First-principles data

HISS+SOC predicts that V6CN2 [P-31m] has a density of states within about 0.2 eV of the Fermi level of 0.291 states/eV per atom.
r2SCAN meta-GGA predicts that SnGe (tin germanide) [P-3m1] (at 4 GPa) has a density of states within about 0.2 eV of the Fermi level of 0.192 states/eV per atom, a mean Fermi velocity of 4.846 10⁵ m/s, a Drude plasma energy (mean over directions) of 2.461 eV, a Drude plasma energy (in the basal plane) of 2.715 eV, a Drude plasma energy (along c) of 1.849 eV and a resistivity times mean free path, ρλ (mean over directions) of 48.27 10⁻¹⁶ Ω m².
OFR2 gives the V-Ru compound VRu3 [Pm-3m] a volume of 13 Å³/atom.
DFT (PBEsol) gives Sc2SbBi [P63/mmc] a lowest optical phonon at the zone centre (negative if imaginary) of 57.94 cm⁻¹.
r2SCAN meta-GGA gives Al2RuGa3 [R-3m] (on the lattice of Mg2RuGa3) a density of states within about 0.2 eV of the Fermi level of 0.495 states/eV per atom, a Drude plasma energy (mean over directions) of 4.922 eV, a Drude plasma energy (in the basal plane) of 5.407 eV, a Drude plasma energy (along c) of 3.770 eV, a resistivity times mean free path, ρλ (mean over directions) of 11.69 10⁻¹⁶ Ω m² and a resistivity times mean free path, ρλ (in the basal plane) of 9.949 10⁻¹⁶ Ω m².
r2SCAN meta-GGA predicts that Ag2Te [P212121] has a volume of 23 Å³/atom. Measurements on Ag2Te (P21/c) find a volume of 22.61 Å³/atom (diffraction).
HSE06 hybrid DFT predicts that MgCdSn2P2As2 [P1] has a lattice constant a of 6.019 Å, a lattice constant b of 6.019 Å, a lattice constant c of 7.226 Å, a density of 4.579 g/cm³, a mean distance to the nearest neighbour of 2.554 Å and a shortest distance from Cd to its first shell of neighbours of 2.578 Å.
LAK predicts that Mg2V2O7 [C2/m] (remark: doubtful: it includes the strain energy of another functional's geometry) has an energy of formation of -2.8 eV/atom. When Mg2V2O7 (phase not stated) is measured, the formation enthalpy is -2842.2 kJ/mol, or -2.6779 eV/atom (298 K).